First-principles data

At the r²SCAN level, CaY2Be2P4ON10 in Pc shows a volume of 10.8 Å³/atom. According to r²SCAN, orthorhombic WIr2 in Pbcm has a net moment of 0.00 μB/atom. According to r²SCAN, rhombohedral MgTi6Ru7 in R-3 has a mean energy of a set of vacancies of 3.05 eV. At the GGA-PBEsol level, cubic Y4Cd3F18 in I-43m shows a shear modulus of 33 GPa and a Young's modulus of 88 GPa. According to HSE, monoclinic Ra4Sr3O2(O2)5 in C2/c has a theoretical band gap of 3.70 eV. According to HSE06 with spin-orbit coupling where it matters, at 300 K, tetragonal SrBe2P2 in I4/mmm has a density-of-states mass of the holes in HSE06 of 0.70 mₑ. At the r²SCAN level, NaNbO3 in R3c shows a hole self-trapping energy of 0.58 eV and a depth of the self-trapped hole's level of 1.72 eV. At the r2SCAN+U level, CuMg8Ni15O24 in Cm shows an energy of formation of -1.82 eV/atom. According to a hybrid's calculation of manganese's light (HSE06 ΔSCF on r2SCAN+U's structure, scaled to measurement), tetragonal Ca2ZnSi2O7 in P-42_1m has an energy of Mn²⁺'s emission of 2.38 eV. At the HSE level, orthorhombic La2Cu2Ti3O10 in Cmce shows a theoretical band gap of 1.80 eV. According to GGA-PBEsol, triclinic KZn7Pd7NbF48 in P1 has an energy of formation of -1.84 eV/atom. According to r²SCAN, Y2MgSe4 spinel has a volume of 28.1 Å³/atom.